At the hybrid DFT (HSE06) level, Sn<sub>2</sub>HfSiO<sub>8</sub> (Cmmm) shows a calculated smallest direct gap of 4.088 eV.
According to DFT-LDA, CdS (P42/mnm) has a calculated smallest direct gap of 1.320 eV. Experiment gives CdS (P63mc) a band gap of 2.42 eV (bulk).
At the rev-vdW-DF2 level, orthorhombic LaGaO3 (Pnma) (+3% shear strain between [001] and [010]) shows a calculated smallest direct gap of 3.665 eV. As measured, unstrained LaGaO3 (Pnma) has a band gap of 4.4 eV.
At the rSCAN level, w-BN (P6<sub>3</sub>mc) (ε = -4.5% along [11-20], all other strain components zero) shows a calculated smallest direct gap of 8.550 eV. When BN (hexagonal (layered), P63/mmc) is measured, the smallest direct gap is 6.42 eV (film, 300 K, photocurrent excitation spectroscopy).
At the mBJ level, CuAgCdSiS2Te2 (C2) shows a calculated smallest direct gap of 0.982 eV.
According to GW (G0W0@HSE06), Mg<sub>3</sub>Zn<sub>3</sub>S<sub>4</sub>Se<sub>2</sub> (P4mm) (in the Mg<sub>3</sub>Cd<sub>3</sub>S<sub>4</sub>Se<sub>2</sub> lattice) has a calculated smallest direct gap of 2.042 eV.
At the hybrid DFT (HSE06) level, LaTaO4 (I41/a) (+3.6% biaxial strain in the (001) plane, other dimensions held) shows a calculated smallest direct gap of 6.351 eV, an energy relative to the unstrained cell of 31.75 meV/atom and a mean in-plane stress, positive in tension of 8.955 GPa.
According to DSH, BeHgZnSe3 (Imm2) (on the lattice of BeHgZnS3) has a calculated smallest direct gap of 2.541 eV.